Calculations on PbSiGe2 [P3m1] (-0.75% uniaxial strain along [11-20]) with PBEsol yield a lattice constant a of 4.168 Å, a lattice constant c of 6.925 Å, a density of 6.096 g/cm³, a mean distance to the nearest neighbour of 2.487 Å, a shortest distance from Ge to its first shell of neighbours of 2.412 Å and a longest distance from Ge to its first shell of neighbours of 2.721 Å.
Calculations on Ag2CrO2F [C2/m] with PBE+U yield a lattice constant a of 5.334 Å, a lattice constant b of 3.079 Å, a lattice constant c of 19.96 Å and a β of the conventional cell of 90.30 °.
With PBE, we obtain for ZrTiO4 [I-4m2] (+1.5% biaxial strain in the (001) plane) a lattice constant a of 3.978 Å, a lattice constant c of 10.07 Å, a density of 4.232 g/cm³, a mean distance to the nearest neighbour of 2.004 Å, a shortest distance from Ti to its first shell of neighbours of 1.974 Å and a longest distance from Ti to its first shell of neighbours of 2.020 Å. Experimentally, unstrained ZrTiO4 (orthorhombic, Pbcn) has a density of 5.06 g/cm³.
With PBEsol, we obtain for hexagonal MgB2 a lattice constant a of 3.066 Å, a lattice constant c of 3.491 Å, a density of 2.684 g/cm³ and a mean distance to the nearest neighbour of 2.009 Å. As measured, it has a = 3.085, c = 3.522 Å (hexagonal AlB2-type, 300 K, single-crystal x-ray diffraction) and a density of 2.62 g/cm³ (X-ray density).
Calculations on FeCoPt [C2/m] with PBEsol yield a lattice constant a of 8.596 Å, a lattice constant b of 2.641 Å, a lattice constant c of 7.315 Å, a density of 13.63 g/cm³, a mean distance to the nearest neighbour of 2.566 Å and a β of the conventional cell of 114.6 °.
With PBEsol, we obtain for TiCrC2 [R-3m] (-3.6% uniaxial strain along [0001]) a lattice constant a of 2.957 Å, a lattice constant c of 13.90 Å, a density of 5.860 g/cm³, a mean distance to the nearest neighbour of 2.046 Å, a shortest distance from Ti to its first shell of neighbours of 2.100 Å and a longest distance from Ti to its first shell of neighbours of 2.100 Å.
With r2SCAN, we obtain for ordered CdTe0.75S0.25 [Cm] a lattice constant a of 16.71 Å, a lattice constant b of 4.522 Å, a lattice constant c of 7.804 Å, a density of 5.502 g/cm³, a mean distance to the nearest neighbour of 2.698 Å and a β of the conventional cell of 117.8 °.
With PBE, we obtain for Ho2Co6Zn9Ge2 [R-3m] a lattice constant a of 8.770 Å and a lattice constant c of 12.68 Å.
Calculations on NiAs-type MoN (-1.5% uniaxial strain along [1-100]) with PBE yield a lattice constant a of 2.829 Å, a lattice constant c of 5.707 Å, a density of 9.145 g/cm³, a mean distance to the nearest neighbour of 2.172 Å, a shortest distance from Mo to its first shell of neighbours of 2.172 Å and a longest distance from Mo to its first shell of neighbours of 2.176 Å. Experiment gives unstrained MoN (hexagonal) a density of 9.18 g/cm³ (theoretical (full) density).
Calculations on In6P3As2Sb [P-4m2] with PBEsol yield a lattice constant a of 4.275 Å, a lattice constant c of 18.11 Å, a density of 5.284 g/cm³, a mean distance to the nearest neighbour of 2.593 Å, a shortest distance from P to its first shell of neighbours of 2.568 Å and a longest distance from P to its first shell of neighbours of 2.570 Å.
Calculations on ordered Ta0.25Nb0.75S2 [P2/m] (-1% biaxial strain in the (001) plane) with PBE+D3(BJ) yield a lattice constant a of 5.697 Å, a lattice constant b of 3.292 Å, a lattice constant c of 12.07 Å, a density of 5.320 g/cm³, a mean distance to the nearest neighbour of 2.459 Å and a shortest distance from S to its first shell of neighbours of 2.454 Å.
With PBEsol, we obtain for cubic AgNbO3 a lattice constant a of 3.948 Å, a density of 6.712 g/cm³ and a mean distance to the nearest neighbour of 2.138 Å. Experiment gives it a = 3.96 Å (cubic Pm-3m, 903 K). Experiment gives AgNbO3 (perovskite type) a density of 6.782 g/cm³ (X-ray cell volume).
With PBE, we obtain for Ba2TiMoO6 [P4/mmm] (-1% biaxial strain in the (001) plane) a lattice constant a of 3.985 Å, a lattice constant c of 8.205 Å, a density of 6.555 g/cm³, a mean distance to the nearest neighbour of 2.165 Å, a shortest distance from Mo to its first shell of neighbours of 1.993 Å and a longest distance from Mo to its first shell of neighbours of 2.071 Å.
Calculations on ordered SrHf0.5Ti0.5O3 [P4/mmm] (at 12 GPa) with PBEsol yield a lattice constant a of 5.531 Å, a lattice constant c of 3.940 Å, a density of 6.855 g/cm³, a mean distance to the nearest neighbour of 2.095 Å, a shortest distance from O to its first shell of neighbours of 1.902 Å and a longest distance from O to its first shell of neighbours of 2.009 Å.
Calculations on ZrPt3Se5Te3 [P3m1] (+2% biaxial strain in the (0001) plane) with PBE+D3(BJ) yield a lattice constant a of 3.941 Å, a lattice constant c of 20.66 Å, a density of 8.687 g/cm³, a mean distance to the nearest neighbour of 2.647 Å, a shortest distance from Se to its first shell of neighbours of 2.565 Å and a longest distance from Se to its first shell of neighbours of 2.741 Å.
With PBE+D3(BJ), we obtain for VPtTe4 [P2/m] (-2.4% uniaxial strain along [100]) a lattice constant a of 5.489 Å, a lattice constant b of 3.855 Å, a lattice constant c of 6.895 Å, a density of 8.608 g/cm³, a mean distance to the nearest neighbour of 2.690 Å and a shortest distance from Te to its first shell of neighbours of 2.674 Å.
With PBEsol, we obtain for HCrO2 [Pm] (+2.4% uniaxial strain along [001]) a lattice constant a of 4.843 Å, a lattice constant b of 2.970 Å, a lattice constant c of 5.001 Å, a density of 4.215 g/cm³, a mean distance to the nearest neighbour of 1.382 Å and a shortest distance from Cr to its first shell of neighbours of 1.966 Å. In experiments on unstrained HCrO2 (bracewellite, Pnma), the density is 4.286 g/cm³ (X-ray density).
Calculations on tetragonal PbTiO3 [P4mm] with PBE yield a lattice constant a of 3.837 Å, a lattice constant c of 4.766 Å, a density of 7.171 g/cm³, a mean distance to the nearest neighbour of 1.990 Å, a shortest distance from O to its first shell of neighbours of 1.743 Å and a longest distance from O to its first shell of neighbours of 1.989 Å. Experimentally, it has a = 3.899, c = 4.153 Å (tetragonal perovskite, 298 K) and a density of 7.96 g/cm³.
Calculations on Ta4Mn9Co3 [P-6m2] with PBE yield a lattice constant a of 5.322 Å and a lattice constant c of 8.532 Å.
Calculations on Ta3NiSi4 [Pm] with PBEsol yield a lattice constant a of 4.895 Å, a lattice constant b of 3.744 Å, a lattice constant c of 6.382 Å, a density of 10.30 g/cm³, a mean distance to the nearest neighbour of 2.402 Å and a β of the conventional cell of 100.1 °.
Calculations on VW [Cmmm] (+2% biaxial strain in the (001) plane) with PBEsol yield a lattice constant a of 3.131 Å, a lattice constant b of 4.493 Å, a lattice constant c of 4.175 Å, a density of 13.28 g/cm³, a mean distance to the nearest neighbour of 2.609 Å and a shortest distance from W to its first shell of neighbours of 2.609 Å.
Calculations on ordered Ba0.5Sr0.5HfO3 [P4/mmm] (P4/mmm order with 67% unlike pairs) with r2SCAN yield a lattice constant a of 4.135 Å, a lattice constant c of 8.266 Å, a density of 7.963 g/cm³ and a mean distance to the nearest neighbour of 2.237 Å.
Calculations on YLuTa2O8 [P2] with PBE yield a lattice constant a of 5.120 Å, a lattice constant b of 5.566 Å, a lattice constant c of 5.302 Å, a density of 8.328 g/cm³, a mean distance to the nearest neighbour of 1.988 Å and a β of the conventional cell of 95.99 °.
Calculations on an isolated sheet of ordered MnSe0.75Te0.25 (+1.5% uniaxial strain along a shortest lattice vector) with PBEsol yield a lattice constant a of 3.686 Å, a lattice constant b of 6.911 Å, a mean distance to the nearest neighbour of 2.358 Å, a height between the outermost atoms of 3.319 Å, a shortest distance from Se to its first shell of neighbours of 2.330 Å and a longest distance from Se to its first shell of neighbours of 2.372 Å.
With LDA, we obtain for Ba2SbTaO6 [Fm-3m] (at 2.5 GPa) a lattice constant a of 8.360 Å, a density of 7.655 g/cm³, a mean distance to the nearest neighbour of 2.186 Å, a shortest distance from Ta to its first shell of neighbours of 1.961 Å, a longest distance from Ta to its first shell of neighbours of 1.961 Å and a change in volume of -1.564 %.
With PBE, we obtain for DyFeSn2 [Cmcm] a lattice constant a of 4.415 Å, a lattice constant b of 16.89 Å and a lattice constant c of 9.495 Å.
With PBEsol, we obtain for BaAl2ZrO6 [R32] (at 6 GPa) a lattice constant a of 5.284 Å, a lattice constant c of 12.91 Å, a density of 6.041 g/cm³, a mean distance to the nearest neighbour of 1.972 Å, a shortest distance from Ba to its first shell of neighbours of 2.463 Å and a longest distance from Ba to its first shell of neighbours of 2.822 Å.
Calculations on γ-MoC [P-6m2] with PBE yield a lattice constant a of 2.918 Å, a lattice constant c of 2.826 Å, a density of 8.603 g/cm³, a mean distance to the nearest neighbour of 2.199 Å, a shortest distance from Mo to its first shell of neighbours of 2.199 Å and a longest distance from Mo to its first shell of neighbours of 2.199 Å. When MoC (P-6m2) is measured, a = 2.91, c = 2.82 Å (γ, Bh) and the density is 8.7 g/cm³ (γ, hexagonal).
With PBEsol, we obtain for NbP [I4_1md] a lattice constant a of 3.319 Å, a lattice constant c of 11.28 Å, a density of 6.620 g/cm³, a mean distance to the nearest neighbour of 2.518 Å, a shortest distance from Nb to its first shell of neighbours of 2.518 Å and a longest distance from Nb to its first shell of neighbours of 2.523 Å. In the lab, it shows a = 3.334, c = 11.373 Å (single crystal, single-crystal X-ray diffraction) and a density of 6.5 g/cm³ (tetragonal, 298 K).
Calculations on TaPb2CGe2 [P3m1] (at 1 GPa) with PBE yield a lattice constant a of 3.347 Å, a lattice constant c of 13.93 Å, a density of 9.247 g/cm³, a mean distance to the nearest neighbour of 2.499 Å, a shortest distance from Pb to its first shell of neighbours of 2.309 Å and a longest distance from Pb to its first shell of neighbours of 3.347 Å.
With PBE+D3(BJ), we obtain for 2H β-GaSe a lattice constant a of 3.767 Å, a lattice constant c of 15.90 Å, a density of 5.054 g/cm³, a mean distance to the nearest neighbour of 2.458 Å, a shortest distance from Ga to its first shell of neighbours of 2.442 Å and a longest distance from Ga to its first shell of neighbours of 2.474 Å. As measured, it has a = 3.749, c = 15.907 Å and a density of 5.03 g/cm³ (hexagonal).
With PBE, we obtain for Ga4P3N [Cm] a lattice constant a of 13.82 Å, a lattice constant b of 3.734 Å, a lattice constant c of 6.442 Å, a density of 4.351 g/cm³, a mean distance to the nearest neighbour of 2.189 Å and a β of the conventional cell of 117.7 °.